{"formula": "Ba3Mg3AsP2H3", "sg": "R3, rhombohedral", "xc": "MACE-MPA-0 (machine-learned potential)", "remark": "without LO-TO splitting", "top zone-centre optical mode [cm^-1]": 883}
{"formula": "Mg3Cu2In", "sg": "P4/mmm, tetragonal", "case": "(001) in-plane biaxial strain of +1.5%, no out-of-plane cell relaxation", "xc": "DFT-PBEsol", "remark": "doubtful: the k-mesh, or the interpolation on it, may be too coarse; without LO-TO splitting", "top zone-centre optical mode [cm^-1]": 258}
{"formula": "Li2BaGeO4", "sg": "I-42m, tetragonal", "xc": "rigid-ion Morse (force field)", "remark": "without LO-TO splitting", "top zone-centre optical mode [cm^-1]": 817}
{"formula": "Mg2Hg2ZnS5", "sg": "R3m", "case": "-2.25% biaxial strain in the (11-20) plane, other dimensions held", "xc": "MACE-MPA-0 (machine-learned potential)", "remark": "without LO-TO splitting", "top zone-centre optical mode [cm^-1]": 375}
{"formula": "CdHg2Zn2Te5", "sg": "R3m", "case": "on the lattice of MgHg2Zn2Te5", "xc": "DFT-PBEsol", "remark": "without LO-TO splitting", "top zone-centre optical mode [cm^-1]": 187}
{"formula": "TaNb4", "sg": "R-3m, rhombohedral", "case": "fixed TaMo4 cell", "xc": "DFT-HSE06", "remark": "without LO-TO splitting", "top zone-centre optical mode [cm^-1]": 239}
{"formula": "SnSiGe2", "sg": "Pm", "case": "-1% uniaxial strain along [010]", "xc": "DFT-PBEsol", "remark": "without LO-TO splitting", "top zone-centre optical mode [cm^-1]": 376}
{"formula": "kesterite copper zinc tin sulfide", "xc": "DFT-PBEsol", "remark": "without LO-TO splitting", "top zone-centre optical mode [cm^-1]": 339, "expt.": "highest zone-centre phonon = 352 cm⁻¹ (single crystal, polarised Raman scattering)"}
{"formula": "KLaTi2O6", "sg": "C2/m, monoclinic", "case": "under uniaxial strain of +2% in the [010] direction, other dimensions fixed", "xc": "DFT-r2SCAN", "remark": "without LO-TO splitting", "top zone-centre optical mode [cm^-1]": 830}
{"formula": "HfTaNb", "sg": "P3m1, trigonal", "xc": "PET-OMat-S (machine-learned potential)", "remark": "without LO-TO splitting", "top zone-centre optical mode [cm^-1]": 148}
{"formula": "NaInZrSe3", "sg": "P21/m", "xc": "PET-OMat-S (machine-learned potential)", "remark": "without LO-TO splitting", "top zone-centre optical mode [cm^-1]": 220}
{"formula": "Rb2SnF2Cl4", "sg": "C2/m", "xc": "DFT-HSE06", "remark": "doubtful: two programs disagree under PBEsol; without LO-TO splitting", "top zone-centre optical mode [cm^-1]": 535}
{"formula": "C15 TaV2", "sg": "Fd-3m", "case": "-3% uniaxial strain along [110]", "xc": "HISS", "remark": "without LO-TO splitting", "top zone-centre optical mode [cm^-1]": 314}
{"formula": "La2Tl2SSe3", "sg": "P3m1, trigonal", "xc": "DFT-PBEsol", "remark": "without LO-TO splitting", "top zone-centre optical mode [cm^-1]": 226}
{"formula": "ZnZrNi2", "sg": "P4/mmm, tetragonal", "case": "fixed MgZrNi2 cell", "xc": "DFT-r2SCAN", "remark": "without LO-TO splitting", "top zone-centre optical mode [cm^-1]": 174}
{"formula": "MgCu2GeTe4", "sg": "I-42m, tetragonal", "case": "biaxial ε∥ = +4.5%, (001) plane", "xc": "DFT-PBEsol", "remark": "without LO-TO splitting", "top zone-centre optical mode [cm^-1]": 229}
{"formula": "Cu2ZnSiS2Se2", "sg": "Fmm2, orthorhombic", "xc": "PET-MAD-S 1.6 (machine-learned potential)", "remark": "without LO-TO splitting", "top zone-centre optical mode [cm^-1]": 443}
{"formula": "Rb3KI4", "sg": "Cmmm, orthorhombic", "case": "biaxial ε∥ = -2%, (001) plane", "xc": "r2SCAN+D3(BJ)-ATM", "remark": "without LO-TO splitting", "top zone-centre optical mode [cm^-1]": 117}
{"formula": "Mg4CdZnO6", "sg": "C2/m, monoclinic", "xc": "SevenNet-0+D3(BJ) (machine-learned potential)", "remark": "without LO-TO splitting", "top zone-centre optical mode [cm^-1]": 619}
{"formula": "TiPtGa", "sg": "P63/mmc, hexagonal", "xc": "DFT-r2SCAN", "remark": "without LO-TO splitting", "top zone-centre optical mode [cm^-1]": 288}
{"formula": "MgCd2S2Te", "sg": "P3m1, trigonal", "case": "pressurized to 1.5 GPa", "xc": "PET-OMAD-S (machine-learned potential)", "remark": "without LO-TO splitting", "top zone-centre optical mode [cm^-1]": 307}
{"formula": "Ba2Sr2Pd", "sg": "P4/mmm", "xc": "PET-OMat-S (machine-learned potential)", "remark": "without LO-TO splitting", "top zone-centre optical mode [cm^-1]": 116}
{"formula": "YNi4Ga", "sg": "Cmmm, orthorhombic", "case": "fixed YNi4Si cell", "xc": "PET-OMat-S (machine-learned potential)", "remark": "without LO-TO splitting", "top zone-centre optical mode [cm^-1]": 338}
{"formula": "Cu2ZnCdV2O8", "sg": "C2/m, monoclinic", "case": "biaxial ε∥ = +3%, (001) plane", "xc": "DFT-PBEsol", "remark": "without LO-TO splitting", "top zone-centre optical mode [cm^-1]": 807}
{"formula": "Al2B3P5", "sg": "Imm2, orthorhombic", "xc": "PET-OMAD-S (machine-learned potential)", "remark": "without LO-TO splitting", "top zone-centre optical mode [cm^-1]": 724}
{"formula": "HgZn4STe4", "sg": "R3m, rhombohedral", "case": "ε_[1-100] = +1%, uniaxial", "xc": "DFT-r2SCAN", "remark": "without LO-TO splitting", "top zone-centre optical mode [cm^-1]": 305}
{"formula": "CoGeN2", "sg": "P63/mmc, hexagonal", "xc": "MACE-MPA-0 (machine-learned potential)", "remark": "doubtful: it relaxed to a cell whose proportions differ from the given one's by over 8%; without LO-TO splitting", "top zone-centre optical mode [cm^-1]": 487}
{"formula": "InGa3AsSb3", "sg": "Cm, monoclinic", "case": "pressurized to 3 GPa", "xc": "DFT-PBEsol", "remark": "without LO-TO splitting", "top zone-centre optical mode [cm^-1]": 190}
{"formula": "AsSeCl", "sg": "P3m1, trigonal", "case": "pressurized to 1 GPa", "xc": "rVV10", "remark": "without LO-TO splitting", "top zone-centre optical mode [cm^-1]": 265}
{"formula": "KLiMgS2", "sg": "I-4m2", "xc": "DFT-PBEsol", "remark": "without LO-TO splitting", "top zone-centre optical mode [cm^-1]": 419}
{"formula": "Rb2LiInBr2Cl4", "sg": "P-1, triclinic", "xc": "DFT-PBEsol", "remark": "without LO-TO splitting", "top zone-centre optical mode [cm^-1]": 332}
{"formula": "HfTa2WO10", "sg": "P4mm", "xc": "DFT-HSE06", "remark": "without LO-TO splitting", "top zone-centre optical mode [cm^-1]": 1048}